Cu2InScO4 [P-3m1, No. 164] / GGA-PBE / calculated band gap: 0.63 eV
PbHfCl6 [Pmma, No. 51] / HSE03 / calculated band gap: 0.00 eV
Mg4As2O9 [P-3c1, No. 165], P-3c1 ordering, 50% unlike pairs / optB86b-vdW / calculated band gap: 3.08 eV
zinc blende SiGe, (001) biaxial strain, ε = -0.75% / HSE / calculated band gap: 1.06 eV; vs expt.: Si0.5Ge0.5 (alloy, amorphous): optical gap 1.45 eV (film, hydrogenated a-Si,Ge:H, about 50 at.% Ge, glow discharge, Tauc plot)
GeBiSbTe4, free-standing 2D crystal, uniaxially strained by -1.5% along a shortest lattice vector / HSE06@PBE / calculated band gap: 0.74 eV
In5P3As2 [R3m] / GGA-PBE / calculated band gap: 0.31 eV; vs expt.: In5P3As2 (alloy, F-43m): band gap 0.93 eV (film, 4 K, photoluminescence)
ZrTa2C3 [P-3m1, No. 164], +3.6% biaxial strain parallel to (0001), zero out-of-plane strain / LAK / calculated band gap: 0.00 eV
hcp Rb [P63/mmc, No. 194] / r2SCAN+D4 / calculated band gap: 0.00 eV; vs expt.: Rb (Im-3m): band gap 0 eV (a metal, no gap)